Computed values

ZnSiO3 [Cm] by PBEsol -> volume per atom 10 Å³/atom [observed: ZnSiO3 (C2/c): volume = 11.05 Å³/atom (diffraction)]
trigonal tellurium, +1.5% biaxial strain in the (0001) plane by LDA -> E<sub>strain</sub> 1.844 meV per atom, avg. in-plane stress (+ = tension) 0.619 GPa
InBSF<sub>4</sub> [F-43m], on the lattice of InBSeF4 by r2SCAN (remark: doubtful) -> density of states N(E) averaged over approximately E<sub>F</sub> ± 0.2 eV 0.097 states/eV per atom
Cd<sub>3</sub>PSb [P3m1], at 2 GPa by PW91 -> theoretical E<sub>g</sub> 0.0 eV
2H-chromium diselenide by LDA -> lowest q = 0 optical phonon frequency ν<sub>opt</sub> (minus sign if imaginary) 27.22 1/cm
ZnB4Ge [No. 47] by PBEsol -> ρ<sub>calc</sub> 5.288 g cm⁻³, average distance from each atom to its closest neighbor 1.996 angstrom, lattice parameter a 3.050 angstrom, b-axis lattice constant 3.537 angstrom, length of lattice vector c 5.277 angstrom, mean distance d<sub>avg</sub> of the 12 nearest atoms from the Ge site 2.500 angstrom
VCo<sub>8</sub>Ni<sub>3</sub>Ga<sub>4</sub> [R-3m] by PBE -> lattice parameter a 4.033 angstrom, length of lattice vector c 39.50 angstrom
Pb<sub>4</sub>SnS<sub>2</sub>Te<sub>3</sub> [C2/m], +1% biaxial strain in the (001) plane, other dimensions held by LDA -> E<sub>strain</sub> 2.538 meV per atom, avg. in-plane stress (+ = tension) 1.324 GPa
CoFe [R-3m] by PBEsol -> ΔH<sub>f</sub> 0.1 eV atom⁻¹
orthorhombic nickel germanide [Pnma] by PBE -> lattice parameter a 5.398 angstrom, b-axis lattice constant 3.484 angstrom, length of lattice vector c 5.846 angstrom, ρ<sub>calc</sub> 7.935 g cm⁻³, average distance from each atom to its closest neighbor 2.355 angstrom, shortest bond length from Ni to its first coordination sphere 2.355 angstrom [observed: a = 5.381, b = 3.428, c = 5.811 Å (on the paper's own axes)]
Ag<sub>2</sub>CuSn [Pmm2], -2% biaxial strain in the (001) plane by LDA (remark: doubtful: the k-mesh, or the interpolation on it, may be too coarse) -> density of states N(E) averaged over approximately E<sub>F</sub> ± 0.2 eV 0.304 states/eV per atom
W<sub>4</sub>S<sub>3</sub>Se<sub>5</sub> [P3m1], P3m1 order with 25% unlike pairs by HSEsol (remark: doubtful: it includes the strain energy of another functional's geometry) -> total energy with respect to the P3m1 configuration with 30% unlike-atom pairs 2.909 meV per atom